Calculated properties

## SnOS (space group P213)
DFT (PBEsol) results
ν (Hill average): 0.416
longitudinal wave speed cL in a polycrystal: 4.767 km s⁻¹
polycrystalline shear wave velocity: 1.804 km s⁻¹
θD from elastic constants: 243.5 K

## Cs3LuBr6 (space group Fm-3m)
r2SCAN meta-GGA results
remark: doubtful
hole effective mass (harmonic mean over directions): 2.671 m₀

## CdZn3S2Te2 (space group P-4m2), -0.8% biaxial strain in the (001) plane
HSE06@PBE results
theoretical smallest valence-to-conduction band gap at the same k-point: 1.551 eV

## In3As2Sb (space group I-4m2)
DFT (PBEsol) results
G_Hill: 23.38 GPa
isotropic Young's modulus in the Voigt–Reuss–Hill (VRH) scheme: 60.83 GPa
elastic modulus C11: 87.30 GPa
elastic modulus C12: 25.50 GPa
elastic modulus C13: 40.32 GPa
elastic modulus C33: 70.87 GPa

## InGa2N3 (space group I-4m2)
PET-OMat-S (machine-learned potential) results
V/N: 13.1 Å³/atom

## Ti2MoCN2 (space group P-3m1), +2.4% uniaxial strain along [1-100]
r2SCAN meta-GGA results
average strain perpendicular to the loading direction: -0.599 %

## anatase-type ZrO2 (space group I41/amd)
SCAN results
theoretical band-gap energy: 4.49 eV
experiment: ZrO2 (phase not stated): band gap 5.7 eV (approximate)

## PbZrO3 (space group Amm2)
DFT (PBE) results
unit cell dimension a: 4.165 Å
b-axis lattice constant: 5.926 Å
lattice constant c: 6.080 Å
ρ: 7.666 g/cc
average nearest-neighbor distance: 2.113 Å
smallest first-neighbour distance of zirconium: 2.028 Å
experiment: a = 4.134, b = 5.89, c = 5.897 Å (diffraction, on the paper's own axes); PbZrO3 (Pbam): density 8.3 g/cm³

## In2Al3P2As3 (space group R3m)
optB88-vdW results
hole effective mass (harmonic mean over directions): 0.199 m₀

## RbSnBr2I (space group P4/mmm)
PBE+SOC results
lowest optical phonon frequency at Γ (imaginary shown as negative): -33.23 cm^-1

## Li2TiWO6 (space group R3)
vdW-DF-cx results
theoretical smallest valence-to-conduction band gap at the same k-point: 2.877 eV

## B4N3Sb (space group P3m1)
PET-OMAD-S (machine-learned potential) results
formation enthalpy: -0.29 eV/atom